According to r2SCAN, tin dioxide (SnO2) (C2/m, monoclinic) (temperature: 300) has a lattice thermal conductivity along the c axis at 300 K (BTE, r2SCAN) of 19.02 W/m·K. Experimentally, SnO2 (P42/mnm) has a thermal conductivity of 98 W/(m K) (along c, 300 K). At the strained cells' levels (r2SCAN, without spin-orbit coupling) level, Ge13Te10S3 (R3) (temperature: 300, bands: hse06, carriers: holes, doping: 19) shows a deformation potential constant for holes of 3.5 eV. According to r2SCAN, CdAs (Pbca, orthorhombic) has an elastic shear modulus of 26 GPa and a Young's modulus E of 69 GPa. According to r2SCAN, SrGa6 (P4/mmm, tetragonal) has a formation energy per atom of -0.05 eV/atom. According to r2SCAN, HfTaC2 (R-3m) has a formation energy per atom of -0.93 eV/atom. At the HSE06 level, Al4Si3O12 (Pnma, orthorhombic) shows a magnetic moment per atom of 0.00 μB/atom. At the G0W0 from r2SCAN level, HgGeS (P21/m) shows a G0W0 onset of fast impact ionisation for electrons of 4.2 eV, a calculated G₀W₀ bandgap Eg entering the impact ionisation rates of 0.85 eV, a hole energy at the onset of rapid impact ionization from G₀W₀ of 3.8 eV and a one-shot GW lifetime of electrons 15 eV above the bottom of the conduction band of 0.48 fs. At the r2SCAN level, La5AuTe4 (I4/mmm, tetragonal) shows an incompressibility of 58 GPa.